First-principles data

## WMo2VS8 (Cm), neutral W-on-Mo antisite (site 1 of 2), 24-atom cell
PBE+D3(BJ) results
mean radial displacement of the defect's first coordination shell (positive outward): 0.000 Å
greatest distance moved by any host atom: 0.007 Å

## Zn<sub>6</sub>SSe<sub>5</sub> (P3m1, trigonal), neutral interstitial Zn (Zn<sub>i</sub>), 48-site supercell
DFT (PBEsol) results
remark: doubtful
net μ<sub>spin</sub> per cell: 0.214 Bohr magnetons
largest local magnetic moment (spin contribution): 0.049 Bohr magnetons

## LuTlPI (R3m, rhombohedral), freestanding sheet, number of layers: 3
DFT (PBEsol) results
remark: doubtful
valence band maximum below the vacuum level: 5.31 eV

## 4H-Cu (P6<sub>3</sub>/mmc, hexagonal), (0001)-oriented surface, 4.2 Å thick layer
DFT (PBE) results
surface energy γ: 1.26 J/m2
observed: Cu (Fm-3m): mean surface energy = 1.67 J/m² (near melting point)

## GaAlO<sub>3</sub> (R-3, rhombohedral)
HSE06@PBE results
theoretical bandgap energy: 5.88 eV
observed: GaAlO3 (alloy, R-3c): band gap = 6.45 eV (film, XPS energy-loss onset)

## W<sub>6</sub>MoN<sub>7</sub> (Cm, monoclinic)
DFT (PBE) results
density of states within about 0.4 eV of the Fermi energy: 0.526 states/eV per atom

## B3 ZnO, (110)-oriented surface, 4.8 Å thick layer
HSE06@PBE results
theoretical min. direct gap: 3.170 eV
observed: bulk ZnO (zinc blende, F-43m): band gap = 3.27 eV

## MgZn<sub>4</sub>O<sub>5</sub> (R-3m, rhombohedral), neutral Mg vacancy defect (VMg), 40-atom supercell, elemental reference states
DFT (PBEsol) results
formation energy E<sub>f</sub>: 6.92 eV

## MgCd<sub>2</sub>SeTe<sub>2</sub> (P3m1, trigonal), (11-20)-oriented surface, 9.1 Å thick layer
WC results
valence band maximum below the vacuum level: 5.59 eV

## Li2IrGa (F-43m), Zn substituting for Ga, 1 in 8
DFT (PBEsol) results
ΔE<sub>sub</sub>: 0.92 eV

## spinel MnCr<sub>2</sub>S<sub>4</sub> (Fd-3m, cubic), neutral Mn vacancy defect (VMn), 28-atom supercell, elemental reference states
SevenNet-0 (machine-learned potential) results
remark: not the ground state
formation energy E<sub>f</sub>: 1.21 eV

## HfCoNiSi2 (I-4m2)
SevenNet-l3i5 (machine-learned potential) results
formation energy from the elements: -0.77 eV/atom